DFT results

TiHfN2 [P4/mmm] / r²SCAN / bulk modulus 283 GPa
IrOsMo2N [Pmma] / r²SCAN / bulk modulus 359 GPa
Zr2CuO5 [P21/c] / r²SCAN+U+rVV10 / magnetic moment per atom 0.00 μ_B/atom
SrMg2Ge2 [I4/mmm], elements: metals / r²SCAN / lowest E_f (antisite pair) 1.97 eV
Al4InZnAs5Te [Pmc21] / r²SCAN / optical dielectric constant calculated with r2SCAN 8.68
Lu3Sb5O12 [I-43m] / r²SCAN / bulk modulus 77 GPa
Tl2La5 [C2/c] / r²SCAN / cell volume per atom 33.7 Å³/atom
Mn15TlS15Cl [R3m] / HSE06 / cell volume per atom 18.4 Å³/atom
AlNd2N3 [C2/c], neutral N vacancy / r²SCAN (remark: 4f moments left out) / ΔM_tot per vacancy 0.00 μ_B
In36Au17Pd [P4/mmm] / r²SCAN / bulk modulus 69 GPa
Zn7Mg3F20 [P2/m] / r²SCAN / crystallographic density D_x 4.45 g/cm³ / energy above the convex hull of competing phases 1 meV per atom / atomization energy per atom 4.06 eV/atom
Zn2Co2N [P4/mmm] / PBEsol / shear modulus 60 GPa / E 164 GPa
Ag5Os4Re5Hf12 [P4/mmm] / r²SCAN / magnetic moment per atom 0.00 μ_B/atom
Cu5La6Sb8 [P2221], (101) surface / r²SCAN / surface formation energy 0.95 J/m^2
MgCsSb [P4/nmm] / HSE06 / computed minimum direct energy gap 1.42 eV / computed band gap including spin-orbit coupling 1.13 eV
Cu2CoTi [Pmmn], (010) surface / r²SCAN / work function φ 4.76 eV
Al2Ti [C2/m] / PBEsol / bulk modulus 115 GPa
Ni7Sc8Ba2Sb8S2 [P-4m2] / r²SCAN / surface energy γ of the lowest-energy face in its most stable termination 0.24 J/m^2 / Φ (lowest-energy face, lowest-energy termination) 1.48 eV
PdBa2GeO6 [Fm-3m], (110) surface / r²SCAN+rVV10 / work function φ 5.86 eV
La2Ba2Sb3 [I213] / r²SCAN+rVV10 / crystallographic density D_x 6.06 g/cm³ / energy above the convex hull of competing phases 50 meV per atom / atomization energy per atom 4.37 eV/atom / DOS at E_F 0.50 per eV per atom
HfLuN2 [R-3m] / PBEsol / crystallographic density D_x 13.14 g/cm³ / energy above the convex hull of competing phases -18 meV per atom / DOS at E_F 0.21 per eV per atom
PtNi [P63/mmc] / r²SCAN / maximum on-site magnetic moment 0.95 μ_B / volume magnetization μ_0M 0.50 T / modulus of the electron spin polarization P(E_F) 78 % / energy of the lowest non-ferromagnetic order relative to the ferromagnetic state 23 meV per magnetic atom [observed: Ni0.5Pt0.5 (alloy, Fm-3m): ordered moment 0.28 μB (for Ni, magnetic diffuse neutron scattering), saturation moment per atom 0.22 μB (average moment per atom)]
W3MoN6 [P21] / r²SCAN / cell volume per atom 10.5 Å³/atom
Mn5Co6Si [Immm] / r²SCAN / crystallographic density D_x 8.06 g/cm³ / energy above the convex hull of competing phases 49 meV per atom / atomization energy per atom 4.34 eV/atom / DOS at E_F 0.49 per eV per atom